Simulation summary

Within optB88-vdW, alamosite (lead metasilicate) is found to have a lattice constant a of 11.243 Å, a lattice constant b of 7.075 Å, a lattice constant c of 13.054 Å and a cell angle β of 119.43 degrees. In experiments on it, a = 11.195, b = 7.037 Å (single crystal, single-crystal X-ray diffraction, on the paper's own axes).

dicobalt boride (space group I4/mcm, No. 140) was studied in rVV10, where its lattice constant a equals 4.968 Å and its lattice constant c equals 4.272 Å. Experimentally, Co2B (I4/mcm) has a = 5.01, c = 4.21 Å (CuAl2 type (C16)).

La4InSbS9 (space group P41212) (on the r2SCAN structure) was studied in r2SCAN with spin-orbit coupling, where its calculated band gap equals 2.6 eV. Measurements on La4InSbS9 (P41212) find an optical gap of 2.07 eV.

Ba2BiFeS5 (space group Pnma, No. 62) was studied in PBE0, where its spin moment of Fe equals 3.68 μB. In the lab, Ba2BiFeS5 (Pnma) shows an ordered moment of 3.78 μB (for Fe, at a low temperature, by neutron diffraction, on a powder).